| crystal | symmetry | system | lab value | functional | remark | volume [Å³/atom] |
|---|---|---|---|---|---|---|
| wurtzite AlN | P63mc | - | volume 10.43 Å³/atom (diffraction) | revPBE+D3(BJ) | - | 10 |
| HfMoWTiO8 | Pmmm | - | - | PET-OMat-S (machine-learned potential) | doubtful: it relaxed to a cell whose proportions differ from the given one's by over 8% | 12 |
| cubic K<sub>2</sub>SnCl<sub>6</sub> | Fm-3m | +2.4% [110] uniaxial strain | unstrained K2SnCl6 (Fm-3m): volume 27.45 Å³/atom (diffraction) | PW91 | - | 30 |
| CsCl-type LiBr | - | - | LiBr (Fm-3m): volume 20.81 Å³/atom (diffraction) | r2SCAN | - | 22 |
| HfSiC2 | P63mc | - | - | r2SCAN | - | 13 |
| trigonal YGa<sub>5</sub>N<sub>6</sub> | P3m1 | - | - | r2SCAN | - | 13 |
| trigonal ordered ZnS<sub>0.375</sub>Se<sub>0.375</sub>Te<sub>0.25</sub> | P3m1 | - | - | LDA | - | 22 |
| hexagonal KMnI<sub>3</sub> | P6<sub>3</sub>/mmc | - | - | PBE | - | 40 |